Computed values

Crystal & Symmetry & System & experiment & Method & Result \\
\hline
InBa2SbSe5 & Cmc21 & -3% biaxial strain in the (001) plane & unstrained InBa2SbSe5 (Cmc21): volume 29.56 Å³/atom (153 K, diffraction) & DFT-LDA & atomic volume 27.9 Å3/atom \\
Cd2Mg & C2/m & +2% biaxial strain in the (001) plane, other dimensions held & - & DFT (PBEsol) & average nearest-neighbor distance 3.048 Å; shortest Cd–X distance (X in the first shell) 3.038 Å; maximum first-shell bond length around cadmium 3.180 Å \\
MnSbS3 & R-3 & -0.8% biaxial strain in the (0001) plane & - & hybrid DFT (HSE06) & net spin moment 0.00 Bohr magnetons per atom \\
wurtzite GaAs & P63mc & - & GaAs (F-43m): volume 22.59 Å³/atom (diffraction) & PET-OMat-S (machine-learned potential) & atomic volume 23.8 Å3/atom \\
AgAl4 & I4/mmm & - & - & PBE+D4 & calculated electronic band gap 0.00 eV \\
Ag2I3 & R-3c & at 8 GPa & - & DFT (r2SCAN) & near-Fermi-level density of states (DOS, window half-width ≈ 0.2 eV) 0.781 states/eV per atom \\
NbZrHfN3 & P3m1 & - & - & PET-OMat-S (machine-learned potential) & elastic constant C44 173.5 GPa; ν_H 0.294; aggregate compressional wave velocity V_P 6.573 km s⁻¹; speed of sound (shear waves, polycrystal) 3.548 km s⁻¹; Debye temperature from elastic constants 520.6 K \\
Sn2Cu2CeLa & P-3m1 & +1.5% biaxial strain in the (11-20) plane & - & DFT (PBE) & length of lattice vector a 4.626 Å; unit-cell parameter c 8.154 Å; density 7.159 g/cc; average nearest-neighbor distance 2.868 Å; shortest La–X distance (X in the first shell) 3.390 Å; maximum first-shell bond length around lanthanum 3.489 Å \\
BiSbTe3 & Pmc21 & +0.8% biaxial strain in the (001) plane & - & PBE+D3(BJ) & average electron effective mass 0.10 m0 \\
Mg2LiPd & Fm-3m & - & - & WC & formation energy per atom -0.46 eV atom⁻¹ \\
Ga2InScO6 & R3 & R3 order with 50% unlike pairs & - & MACE-MPA-0 (machine-learned potential) & bulk modulus B_0 177 GPa \\
AlN & F-43m & +1.5% biaxial strain in the (111) plane & AlN (F-43m): smallest direct gap 5.93 eV (film, spectroscopic ellipsometry) & GW (G₀W₀@PBEsol) & calculated smallest direct gap 5.388 eV \\